Simulation summary

Ti2IrAl5 (No. 12) by PBEsol → θ_D^el 457.3 K
Cr3Ir13 (No. 38) by r2SCAN → magnetic moment 0.3 μ_B/atom
FeNi2Ga (Fm-3m), spins up-up-down-down by PBEsol (remark: doubtful) → magnetic moment 0.0 μ_B/atom; vs observed: FeNi2Ga (orthorhombic martensite): saturation moment per atom = 0.792 μB (5 K)
cubic double perovskite Ba2MgWO6 by r2SCAN → volume per atom 13 A^3/atom; vs observed: volume = 13.32 Å³/atom (diffraction)
Pt8Cu (No. 139) by PBEsol → C33 355.2 GPa, C44 106.8 GPa, Poisson's ratio (Voigt–Reuss–Hill average) 0.359, polycrystalline longitudinal sound velocity 4.371 km/s, speed of sound (shear waves, polycrystal) 2.047 km/s, θ_D^el 280.4 K
Mn3Co2PtNi2 (No. 42) by HSEsol (remark: doubtful: the run may have ended in a false, metastable or unconverged electronic or spin state) → magnetic moment 0.0 μ_B/atom
CrAs2 (No. 194) by PBEsol → C44 61.36 GPa, Poisson's ratio (Voigt–Reuss–Hill average) 0.313, polycrystalline longitudinal sound velocity 5.100 km/s, speed of sound (shear waves, polycrystal) 2.660 km/s, θ_D^el 346.3 K
Ir2CuAl4 (R-3m) by LDA (remark: doubtful: it includes the strain energy of another functional's geometry) → heat of formation -0.7 eV per atom
RbKCuP (P21/m) by r2SCAN (remark: doubtful) → harmonic average of the effective mass of holes over crystal directions 2.296 m0
TlPbIBr2 (No. 36) by optPBE-vdW → electron band mass 0.42 m0
Na2Al2As3 (No. 14), +2.4% equibiaxial strain in (010) by HSE06 → maximum first-shell bond length around aluminum 2.580 Å, ε_⊥ (normal to the (010) plane) -0.980 %
tetragonal double perovskite Sr2FeNbO6 by r2SCAN+rVV10 (remark: not the ground state; doubtful: it includes the strain energy of another functional's geometry) → heat of formation -2.9 eV per atom
MnFe2PtPd2 (No. 10) by GAM (remark: not the ground state) → computed band gap 0.0 eV
Kr (No. 225), at 1.5 gigapascals by r2SCAN+D4 → volume per atom 37 A^3/atom
RuGe4 (No. 152) by SevenNet-0 (machine-learned potential) → heat of formation -0.2 eV per atom
Al2Ti2O7 (No. 15) by mBEEF (remark: doubtful) → harmonic average of the effective mass of holes over crystal directions 2.997 m0